Computed values

Crystal & Symmetry & Case & Functional & Calculated minimum vertical band gap [eV] & experiment \\
\hline
ordered W0.25Mo0.75SSe & Pm & - & PBE+D3(BJ) & 1.161 & - \\
rutile SnO2 & P4_2/mnm & - & HSEsol & 2.228 & band gap 3.5 eV (n-type electrode) \\
InY3Al2N6 (indium yttrium aluminum nitride) & P3m1 & - & rSCAN & 1.533 & - \\
ordered W0.5Mo0.5Se2 & - & ultrathin sheet, +1% biaxial strain in its plane & HSE03 & 1.692 & - \\
orthorhombic MgGeN2 & Pna21 & +1% biaxial strain in the (100) plane & optB88-vdW & 2.498 & MgGeN2 (Pna21): band gap 4.28 eV (film, optical transmittance) \\
α-LiAlO2 & R-3m & - & DFT (PBE) & 6.595 & - \\
InGa2As3 (indium gallium arsenide) & I-4m2 & -1.6% biaxial strain in the (001) plane & LAK & 1.031 & - \\
InAl4GaN6 & P3m1 & - & GW (G0W0@PBE) & 2.761 & - \\
ordered In0.75Ga0.25Se0.75S0.25 & - & ultrathin sheet, +1.2% biaxial strain in its plane & DFT (PBE) & 1.403 & - \\
SiO2 & P6_222 & +2% biaxial strain in the (0001) plane & GW (G0W0@PBE) & 8.839 & unstrained SiO2 (P42/mnm): optical gap 8.75 eV (single crystal, 290 K, optical absorption threshold) \\
BaCaOSe & P4/mmm & at 4.5 GPa & DFT-LDA & 1.436 & - \\
CsCl-type TlCl & - & - & DFT (PBEsol) & 1.786 & smallest direct gap 3.41 eV (CsCl structure, 4.2 K, X6+ to X6-) \\
ordered Ge0.5Si0.5O2 & P2_1 & -2.4% biaxial strain in the (100) plane & rVV10 & 3.649 & - \\
rock-salt YN & Fm-3m & - & HSE06 hybrid DFT & 1.477 & smallest direct gap 1.45 eV (powder, optical absorption edge) \\
CaMgZn4As4 (calcium magnesium zinc arsenide) & P2/m & +0.75% shear strain between [100] and [010] & HSE06 hybrid DFT & 0.916 & - \\
CdH2O2 & - & ultrathin sheet & HSE06@PBE & 3.902 & - \\
YGaAl2N4 (yttrium gallium aluminum nitride) & C2/m & -0.5% uniaxial strain along [100] & r2SCAN meta-GGA & 2.475 & - \\
SnSb2Te4 & - & ultrathin sheet, +0.8% biaxial strain in its plane & DFT (PBE) & 0.834 & - \\
HgBe2S2Se & Imm2 & - & DFT (PBE) & 1.280 & - \\
PdCdP4 & Pc & - & DFT (PBE) & 0.491 & - \\
Mg3Zn3S4Se2 & Cm & on the lattice of Mg3Cd3S4Se2 & PBE0@PBE & 2.968 & - \\
ordered In0.5GaAl0.5S3 & R3 & - & HSE06@PBE & 2.115 & - \\
Ba2ZrSnO6 (barium zirconium tin oxide) & P4/mmm & - & DFT-LDA & 2.563 & BaZr0.5Sn0.5O3 (alloy, Pm-3m): band gap 4.2 eV (UV-vis diffuse reflectance at room temperature) \\
La2WO6 (lanthanum tungsten oxide) & I-42m & -2% biaxial strain in the (001) plane & HSE06@PBE & 6.025 & - \\